Calculated properties

At the r2SCAN level, rhombohedral ScC6 (R-3m) shows a volume of 9.2 Å³/atom.
At the PBE level, alpha-cristobalite GeO2 (P41212) shows a volume of 15.8 Å³/atom. Experimentally, GeO2 (P42/mnm) has a volume of 9.26 Å³/atom (diffraction).
According to r2SCAN, cubic ScLiRb2F6 (Fm-3m) has a volume of 14.3 Å³/atom.
According to r2SCAN, tetragonal ScLiF4 (I-4m2) has a density of 2.77 g/cm³ and a cohesive energy of 5.37 eV/atom.
According to r2SCAN, orthorhombic ZnNi2Lu2 (Immm) has a volume of 17.1 Å³/atom.
According to r2SCAN, cubic AlGaIr (F-43m) has a density of 9.52 g/cm³, an energy above competing phases of 101 meV/atom, a cohesive energy of 5.12 eV/atom and a states at Fermi level of 0.40 per eV per atom.
At the r²SCAN+U level, Cs5Co2F12 (P4/m) (remark: the magnetic order is undecided) shows a net moment of 0.26 μB/atom.
At the r2SCAN level, tetragonal GaZn2CuS4 (I-4) shows a bulk modulus of 82 GPa.
At the r2SCAN level, tetragonal Al2Pd2La (I4/mmm) shows an energy of formation of -0.87 eV/atom.
At the r²SCAN+rVV10 level, tetragonal CrMnF4 (I4/mcm) shows a density of 4.37 g/cm³, an energy above competing phases of 32 meV/atom and a cohesive energy of 4.61 eV/atom.
According to PBEsol+DMFT at 600 K with U = 6 eV, paramagnetic, trigonal NbMnCl6 (P312) (u: 6.0, double counting: following, kelvin: 600) has a paramagnet's gap by DMFT of 0.4 eV, a paramagnet's largest lasting local moment along one axis by DMFT of 4.8 μB and a largest instantaneous local moment along one axis by DMFT of 4.85 μB.
According to PBE, orthorhombic AgNa2Sb (Cmcm) has an energy of formation of -0.37 eV/atom.
At the PBE level, orthorhombic NiNdO3 shows a density of 7.34 g/cm³, an energy above competing phases of -22 meV/atom and a states at Fermi level of 0.33 per eV per atom.
According to r2SCAN, Zr4CrSi3 (I4/mcm) has a largest atomic moment of 2.76 μB, a magnetisation of 0.00 T, a size of the spin polarisation at Fermi level of 0.0 % and a lead of parallel spins over the best other order of -229 meV per magnetic atom.
At the rev-vdW-DF2 level, trigonal DyI3 (P-31m) (remark: 4f moments left out) shows a net moment of 0.00 μB/atom.
According to r2SCAN, hexagonal VScC2 (P6_3/mmc) has a bulk modulus of 214 GPa.